DFT results

YScIn (#156), superlattice period 4 + 4 by PBE => formation enthalpy -0.38 eV atom⁻¹
GaAlO₃ (#8) by PBEsol => formation enthalpy -2.50 eV atom⁻¹
HfMoC₂ (#164) by LDA (remark: doubtful: it includes the strain energy of another functional's geometry) => formation enthalpy -0.13 eV atom⁻¹
ordered Hf₀.₅Ti₀.₅TaN₂ (#25), superlattice period 2 + 2 by PBEsol (remark: doubtful: it includes the strain energy of another functional's geometry) => formation enthalpy -1.54 eV atom⁻¹
Cs₄LiAgBi₂ (#12), superlattice period 1 + 1 by PBE+D3 (remark: doubtful: it includes the strain energy of another functional's geometry) => formation enthalpy -0.38 eV atom⁻¹
ZrNbCN (#123), superlattice period 1 + 1 by PBE => formation enthalpy -1.13 eV atom⁻¹
ordered NaTa₀.₅Nb₀.₅O₃ (#146) by SevenNet-l3i5 (machine-learned potential) => formation enthalpy -2.53 eV atom⁻¹
SnPbSi₂CGe₃ (#25), superlattice period 1 + 1 by PBEsol => formation enthalpy 0.33 eV atom⁻¹
Mg2Co2N (P4/mmm) by MACE-MPA-0 (machine-learned potential) (remark: not the ground state) => formation enthalpy 0.01 eV atom⁻¹
Ni₃Sn₂Bi₂ (#8) by PBEsol => formation enthalpy -0.14 eV atom⁻¹
Cs₂AgAuO₂ (#12), superlattice period 1 + 1 by r2SCAN+D3(BJ) => formation enthalpy -0.89 eV atom⁻¹
InBiPBr, 2D sheet by PET-MAD-S 1.6 (machine-learned potential) (remark: doubtful: it includes the strain energy of another functional's geometry) => formation enthalpy -0.30 eV atom⁻¹
HfZrCN (P-6m2), 4 + 4 superlattice by MACE-MPA-0 (machine-learned potential) => formation enthalpy -1.26 eV atom⁻¹
BaCdAsF (#129) by PET-MAD-S 1.6 (machine-learned potential) => formation enthalpy -2.11 eV atom⁻¹
Co₂Pd₂BiSbAs₂ (#25), superlattice period 2 + 2 by PBEsol => formation enthalpy -0.20 eV atom⁻¹
ordered Ga₀.₅Al₀.₅Sb₀.₅As₀.₅ (#7), superlattice period 2 + 2 by PET-OMAD-S (machine-learned potential) => formation enthalpy -0.23 eV atom⁻¹
InS, 2D sheet by r2SCAN (remark: doubtful: it includes the strain energy of another functional's geometry) => formation enthalpy -0.72 eV atom⁻¹
Pt₂NiPdSi₂ (#115), superlattice period 1 + 1 by LDA => formation enthalpy -0.67 eV atom⁻¹
MnP-type PdSi by PBEsol => formation enthalpy -0.63 eV atom⁻¹; vs measured: formation enthalpy = -54 kJ/mol
Cd2MgZnS2Se2 (P3m1), 2 + 2 superlattice by PBEsol => formation enthalpy -0.79 eV atom⁻¹
Ga3AlP2SbAs (Pm), 2 + 2 superlattice by PW91 (remark: doubtful: it includes the strain energy of another functional's geometry) => formation enthalpy -0.32 eV atom⁻¹
cubic BaSnO₃ (#221) by PBE (remark: doubtful: it includes the strain energy of another functional's geometry) => formation enthalpy -2.02 eV atom⁻¹
Fe₂Pt₄CuNi (#123), superlattice period 1 + 1 by r2SCAN (remark: not the ground state; doubtful: it includes the strain energy of another functional's geometry) => formation enthalpy -0.28 eV atom⁻¹
PtSSe, 2D sheet by PBE+D3(BJ) => formation enthalpy -0.26 eV atom⁻¹
MnCoPt₃Ni₃ (#25), superlattice period 1 + 1 by WC (remark: doubtful: it includes the strain energy of another functional's geometry) => formation enthalpy -0.12 eV atom⁻¹
SnCl₄ (#13) by PBE+D3(BJ) => formation enthalpy -1.02 eV atom⁻¹
Ag₂InSn (#10), superlattice period 1 + 1 by PBE+D3(BJ) => formation enthalpy 0.02 eV atom⁻¹
ordered Sn₀.₅Ge₀.₅Se₀.₅Te₀.₅ (#6) by rVV10 => formation enthalpy -0.25 eV atom⁻¹
β-W-type InNb₃ by PBEsol => formation enthalpy -0.02 eV atom⁻¹
LiTaO₃ (#167) by PBEsol => formation enthalpy -2.75 eV atom⁻¹; vs measured: LiTaO3 (rhombohedral, R3c): formation enthalpy = -1416 kJ/mol (powder, 298 K, oxide melt solution calorimetry with thermochemical cycle)
TiCoPtAl (Pmmm) by SCAN (remark: doubtful: it includes the strain energy of another functional's geometry) => formation enthalpy -0.84 eV atom⁻¹
CsLaHf₂O₆ (#38) by PBE (remark: doubtful) => formation enthalpy -3.15 eV atom⁻¹